- tetragonal PbTiO3 (P4mm), -0.75% [110] uniaxial strain: PBEsol0 calculated direct band gap 4.499 eV
- Sc2CN (R-3m): LDA cell volume per atom 11.5 Å³ per atom
- PtCuAl (P3m1), keeping the CoCuAl lattice: r²SCAN density of states N(E) averaged over approximately E_F ± 0.2 eV 0.422 states/eV per atom
- NiAg2Al3 (P4/mmm), +0.75% (001) biaxial strain: PBEsol density of states N(E) averaged over approximately E_F ± 0.2 eV 0.227 states/eV per atom, strain energy per atom 0.611 meV/atom, average in-plane stress (tensile positive) 0.714 GPa
- Zn2SeTe (P3m1): Stillinger-Weber (force field) cell volume per atom 25.6 Å³ per atom
- Bi2Se3 (Pnma), -2% biaxial strain in the (100) plane: PBE+D3(BJ) harmonic mean of the directional hole effective masses 0.300 m0, strain energy per atom 5.732 meV/atom, average in-plane stress (tensile positive) -1.694 GPa; vs measured: unstrained Bi2Se3 (R-3m): hole mass 0.25 m_e (cyclotron mass, B perpendicular to c)
- Ga2NAs (Cm): r²SCAN (remark: doubtful: it includes the strain energy of another functional's geometry) formation energy from the elements -0.31 eV per atom
- FeRu (Pm-3m): PBEsol formation energy from the elements 0.21 eV per atom
- Rb2NaFeF6 (Fm-3m): MACE-MPA-0 (machine-learned potential) lowest zone-center optical phonon frequency (negative if imaginary) 70.49 cm^-1
- Ta2WCN2 (Amm2), +3% [010] uniaxial strain: PET-OMAD-S (machine-learned potential) cell volume per atom 11.4 Å³ per atom
- MgB2SnO6 (R-3): PBE calculated direct band gap 3.665 eV
- PbS, atomically thin sheet: LDA calculated direct band gap 2.082 eV
- Hf3C2 (R3m): PET-OMAD-S (machine-learned potential) cell volume per atom 14.7 Å³ per atom
- HfSnS2Se2 (P3m1), +3% biaxial strain in the (0001) plane: HSE06@PBE calculated VBM–CBM gap 1.31 eV
- ZnMn2Te4 (Fd-3m): LDA magnetic moment 1.08 μ_B/atom
- TiNbAlC (P-3m1), -1.2% [1-100] uniaxial strain: PET-OMat-S (machine-learned potential) strain energy per atom 1.745 meV/atom, uniaxial tensile stress (negative in compression) -3.231 GPa
- GaAlO3 (R3m): RPBE calculated VBM–CBM gap 2.70 eV; vs measured: GaAlO3 (alloy, R-3c): band gap 6.45 eV (film, XPS energy-loss onset)
- Na2Sb2TeSe3 (Pm), -3% biaxial strain in the (001) plane, other dimensions held: PBEsol (remark: without LO-TO splitting) maximum zone-center phonon frequency (no LO-TO splitting) 204 cm^-1
- MoFeGa (I4mm): PBEsol (remark: doubtful) length of lattice vector a 2.836 Å, c-axis length 9.667 Å, crystallographic density D_x 9.463 g/cm^3, nearest-neighbor distance averaged over all atoms 2.495 Å, smallest first-neighbour distance of gallium 2.477 Å, d_max from Ga to its first coordination shell 2.998 Å
- LaYTa2O8 (P2): PBEsol smallest first-neighbour distance of tantalum 1.873 Å, d_max from Ta to its first coordination shell 2.204 Å
- In3GaAl2N6 (P3m1), uniaxial strain ∥ [0001]: -3%, transverse dimensions constant: HSE06@PBE calculated direct band gap 1.370 eV
- Na6Mn2O7 (Pc): PBE+U formation energy from the elements -1.75 eV per atom
- CoNiAl2 (P4/mmm), at 1.5 GPa: PBE lowest zone-center optical phonon frequency (negative if imaginary) 188.6 cm^-1
- BaPbSn2O6 (Amm2), -1% biaxial strain in the (001) plane: PBEsol electron effective mass 0.24 m0
- B2NP (Amm2), at 1 GPa: PET-OMat-S+D3(BJ) (machine-learned potential) cell volume per atom 11.8 Å³ per atom
- HfSeS (P-3m1), -4.5% equibiaxial strain in (0001), other strain components zero: PBE+D3(BJ) average in-plane stress (tensile positive) -7.962 GPa
- K2CdZnAs2 (P-6m2): rVV10 cell volume per atom 29.2 Å³ per atom
- Zr2HfO6 (P-3m1), at 7.5 GPa: PBE harmonic mean of the directional hole effective masses 0.713 m0
- LaP3O9 (C2221): PBEsol length of lattice vector a 8.637 Å, lattice constant b 11.31 Å, c-axis length 7.410 Å, crystallographic density D_x 3.450 g/cm^3, nearest-neighbor distance averaged over all atoms 1.589 Å; vs measured: a = 8.648, b = 11.303, c = 7.397 Å (diffraction, on the paper's own axes); LaP3O9 (amorphous): density 3.26 g/cm³ (melt-quenched glass)
- BaSrTi2O6 (P4/mmm): PBEsol length of lattice vector a 3.932 Å, c-axis length 7.858 Å, crystallographic density D_x 5.696 g/cm^3, nearest-neighbor distance averaged over all atoms 2.116 Å
- NiCoSi2 (P4/mmm): PBEsol crystallographic density D_x 6.767 g/cm^3, nearest-neighbor distance averaged over all atoms 2.393 Å, length of lattice vector a 2.774 Å, c-axis length 5.541 Å, average Ni-site bond length (14 nearest neighbors) 2.570 Å
- Pb3GeSn2 (Imm2), +3% (010) biaxial strain: r²SCAN d_max from Sn to its first coordination shell 2.967 Å, out-of-plane strain normal to (010) -1.855 %